| Compound | Symmetry | Functional | Remark | Formation energy [eV per atom] | measured |
|---|---|---|---|---|---|
| MoReSe4 | P-6m2 | PET-OMAD-S (machine-learned potential) | doubtful: it includes the strain energy of another functional's geometry | -0.4 | - |
| trigonal LaBiSc₂O₆ | #164 | MACE-MPA-0 (machine-learned potential) | - | -3.1 | - |
| Bi2SeTe2 | R-3m | DFT-LDA | - | -0.3 | formation enthalpy = -101.6 kJ/mol, or -0.2106 eV/atom (powder, 298 K, EMF of concentration cells) |
| TiVO4 | P-421m | DFT (PBE) | - | -2.7 | - |
| cubic HfNbC₂ | #227 | BLYP | doubtful: it includes the strain energy of another functional's geometry | -0.9 | - |
| rhombohedral Y₂Sc₄AlN₇ | #160 | DFT-LDA | doubtful: it includes the strain energy of another functional's geometry | -2.1 | - |
| orthorhombic Ta₃Cr₃Ga₂ | #25 | DFT (PBE) | - | 0.0 | - |
| orthorhombic GeV₄C₄Sn | #44 | MACE-MPA-0 (machine-learned potential) | - | 0.3 | - |
| rhombohedral AlTa₃ | #166 | MACE-MPA-0 (machine-learned potential) | - | -0.1 | AlTa3 (phase not stated): formation enthalpy = -37.2 kJ/mol, or -0.0964 eV/atom (298 K, Knudsen effusion mass spectrometry) |
| monoclinic ZrSiO₄ | #3 | DFT (PBEsol) | doubtful | -3.1 | ZrSiO4 (zircon, I41/amd): formation enthalpy = -2031.5 kJ/mol (298 K) |
| rhombohedral Na₂HfMoO₆ | #146 | DFT (PBE) | doubtful: it includes the strain energy of another functional's geometry | -2.4 | - |
| SrPbSn2O6 | I-42m | r2SCAN+rVV10 | doubtful: it includes the strain energy of another functional's geometry | -2.2 | - |
| trigonal In₂GaSb₃ | #156 | DFT (PBEsol) | - | -0.1 | - |
| tetragonal InNbO₄ | #115 | DFT (PBEsol) | - | -2.2 | - |
| trigonal Zr₃Nb₃C₄ | #156 | r2SCAN meta-GGA | - | -0.6 | - |
| trigonal CuZnO₂ | #156 | DFT (PBE) | - | -0.9 | - |